DFT results

| Formula | Space group | Case | Functional | Result | measured |
|---|---|---|---|---|---|
| NbWS3Se | P3m1 | - | GFN1-xTB (tight binding) | lowest ω_opt(Γ) (< 0 if imaginary) 12.70 1/cm | - |
| Ge2 N8 Si1 Sn3 | #12 | uniaxial [001] strain of -1% | DFT (PBEsol) | maximum first-shell N–neighbour separation r_max 2.127 angstrom; mean transverse normal strain 0.240 % | - |
| Ti2CN | P3m1 | - | DFT (PBE) | volume per atom 9.9 A^3/atom | - |
| Al3 Co2 Cu1 Ru2 | #10 | (001) biaxial strain, ε_∥ = +3%, ε_⊥ = 0 | DFT (PBE) | electronic density of states near the Fermi level (within about 0.2 eV) 1.067 states/eV per atom; average in-plane stress (tensile positive) 10.84 GPa | - |
| Cl8 S2 Sb2 Zn3 | #12 | - | DFT (PBEsol) | mean distance between the antimony site and the 7 closest atoms 2.807 angstrom | - |
| C2Si | P3m1 | -2.4% biaxial strain in the (0001) plane | DFT (PBE) | lattice strain perpendicular to the (0001) planes 0.508 % | - |
| Mo1 O4 W1 | #65 | uniaxial [010] strain of -1.5% | DFT (PBE) | maximum first-shell W–neighbour separation r_max 2.027 angstrom; mean transverse normal strain 0.267 % | - |
| HfNbTi2O8 | P-4m2 | - | SevenNet-l3i5 (machine-learned potential) | lowest ω_opt(Γ) (< 0 if imaginary) -104.5 1/cm | - |
| Si2GeSn | R3m | - | LDA (VWN) | computed bandgap 0.00 eV | - |
| C5 Ge3 W2 | #119 | - | r2SCAN meta-GGA | volume per atom 12.4 A^3/atom | - |
| Co2 Mo1 Ru4 W1 | #187 | +2% biaxial strain parallel to (0001) | PET-OMat-S (machine-learned potential) | total energy per atom referenced to zero strain 13.63 meV atom⁻¹; average in-plane stress (tensile positive) 7.581 GPa | - |
| AgCu2Au | P3m1 | +1.2% biaxial strain in the (10-10) plane | r2SCAN meta-GGA | electronic density of states near the Fermi level (within about 0.2 eV) 0.274 states/eV per atom; Fermi velocity averaged over the Fermi surface 11.81 10⁵ m/s | - |
| As1 Bi4 Br1 O4 | #12 | - | rev-vdW-DF2 | computed bandgap 0.00 eV | - |
| elemental selenium | #152 | sheared by +1.5% between the [11-20] and [1-100] axes | PBE+D3(BJ) | total energy per atom referenced to zero strain 0.227 meV atom⁻¹; shear stress 0.195 GPa | - |
| ruthenium diselenide | #205 | - | DFT (PBE) | volume per atom 18.0 A^3/atom | volume = 17.41 Å³/atom (diffraction) |
| O6 Sr2 Ti1 Zr1 | #123 | - | TPSS | ΔH_f -3.27 eV/atom | - |